First-principles data

| compound | space group | system | functional | remark | result | measured |
|---|---|---|---|---|---|---|
| rock-salt yttrium monosulfide | - | uniaxial strain ε = -1% along [110] | DFT (PBEsol) | - | resistivity at 300 K 19 μΩ cm | - |
| lithium fluoride | - | (111)-plane biaxial strain: -0.5% | DFT (PBE) | doubtful | hole mass (harmonic mean over directions) 2.453 m_e | - |
| B11 TiAg | - | (001) in-plane biaxial strain of +3%, no out-of-plane cell relaxation | revPBE | doubtful | mean Fermi velocity 2.937 10⁵ m/s; energy relative to the unstrained cell 20.86 meV/atom | - |
| aluminum arsenide | - | (110)-plane biaxial strain: +0.75% | DFT (PBEsol) | - | shear modulus (Hill average) 39.45 GPa; Young's modulus (Hill average) 99.44 GPa; energy relative to the unstrained cell 1.155 meV/atom; mean in-plane stress, positive in tension 1.097 GPa; Poisson's ratio (Hill average) 0.260 | unstrained AlAs (F-43m): shear modulus = 44 GPa, Young's modulus = 116 GPa, Poisson's ratio = 0.27 |
| c-boron phosphide | - | - | DFT (PBEsol) | - | mean lattice thermal conductivity at 300 K 504.2 W/(m K); mean lattice thermal conductivity at 300 K with a single isotope of each element 565.7 W/(m K) | thermal conductivity = 490 W/(m K) (295 K, time-domain thermoreflectance) |
| C15 CaIr2 | Fd-3m, #227 | - | DFT (PBEsol) | - | volume 17 Å³ per atom | - |
| beta1-NiZn | P4/mmm, #123 | - | DFT (PBE) | - | resistivity times mean free path, ρλ (in the basal plane) 13.55 10⁻¹⁶ Ω m²; resistivity times mean free path, ρλ (along c) 6.617 10⁻¹⁶ Ω m² | - |
| NaP3 | R-3m, #166 | - | DFT (PBEsol) | - | shear modulus (Hill average) 1.62 GPa; Young's modulus (Hill average) 4.67 GPa; elastic constant C11 16.01 GPa; elastic constant C12 13.46 GPa; elastic constant C13 10.28 GPa | - |
| fluorite-type platinum dialuminide | - | keeping the PtGa2 lattice | DFT (PBEsol) | - | density of states within about 0.2 eV of the Fermi level 0.394 states/eV per atom; mean Fermi velocity 9.949 10⁵ m/s; Drude plasma energy (mean over directions) 7.920 eV; resistivity times mean free path, ρλ (mean over directions) 8.292 10⁻¹⁶ Ω m² | - |
| antifluorite lithium sulfide | Fm-3m, #225 | (111)-plane biaxial strain: +2.4% | GLLB-SC | - | mean electron effective mass 0.43 electron masses | - |
| cristobalite-type boron phosphate | I-4, #82 | (110) in-plane biaxial strain of +1.5%, no out-of-plane cell relaxation | HSE06@PBE | - | calculated smallest direct gap 9.553 eV | - |
| Al2PAs | P3m1 | +2.4% biaxial strain in the (0001) plane | GW (G₀W₀@PBE) | - | calculated band gap 2.3 eV | - |
| CsCl-type MgAg | - | under an applied pressure of 5 GPa | DFT (PBEsol) | - | lattice constant a 3.219 Å; density 6.582 g/cm³; mean distance to the nearest neighbour 2.787 Å; shortest distance from Ag to its first shell of neighbours 2.787 Å; longest distance from Ag to its first shell of neighbours 2.787 Å; change in volume -5.769 % | MgAg (beta', Pm-3m) at ambient pressure: density = 6.07 g/cm³ (single crystal, 200 K); MgAg (β', Pm-3m) at ambient pressure: a = 3.31 Å (powder, 295 K, slightly Ag-rich, 17.34 wt% Mg, X-ray diffraction) |
| hcp strontium | P6_3/mmc, #194 | - | CHGNet 0.3.0 (machine-learned potential) | - | lowest optical phonon at the zone centre (negative if imaginary) 43.64 cm⁻¹ | - |
| Li2SiN2 | I4/mmm | - | r2SCAN meta-GGA | - | mean electron effective mass 0.38 electron masses | - |
| lutetium monosulfide | Fm-3m, #225 | keeping the ScS lattice | r2SCAN meta-GGA | - | electron-phonon coupling constant λ 0.634; electrons' mean free path at 300 K 5.657 nm | - |